Calculated properties

[r²SCAN] Pd3Al4 [R-3m]: mean atomic volume = 15.3 Å3/atom
[r²SCAN] lanthanum germanide La3Ge2 [No. 148]: volumetric mass density = 6.07 g cm⁻³, cohesion energy = 4.77 eV atom⁻¹, DOS at the Fermi level = 0.401 per eV per atom
[r²SCAN] intermetallic Li3Ru2IrAl6 [No. 164], interstitial hydrogen atom (H_i): interstitial hydrogen binding energy = -0.49 eV, V(host + one H atom) − V(host) = 3.6 Å3, difference in total cell magnetic moment (with minus without one interstitial H atom) = 0.00 μ_B
[r²SCAN] titanium germanide Ti5Ge4 [No. 62], (031) slab: E_surf = 1.84 J/m²
[HSE06] tetragonal LiInO2: calculated E_g = 3.40 eV [expt.: band gap = 4.0 eV (tetragonal, powder, UV-vis diffuse reflectance)]
[r²SCAN] (211)-oriented intermetallic V4Mo3Tc surface [No. 47]: vacuum work function = 4.23 eV
[r²SCAN] tantalum silicide TaSi [No. 71]: bulk elastic modulus = 191 GPa
[r2SCAN+rVV10] cesium lanthanum bismuth telluride Cs2La3BiTe4 [No. 65]: volumetric mass density = 5.68 g cm⁻³, cohesion energy = 4.30 eV atom⁻¹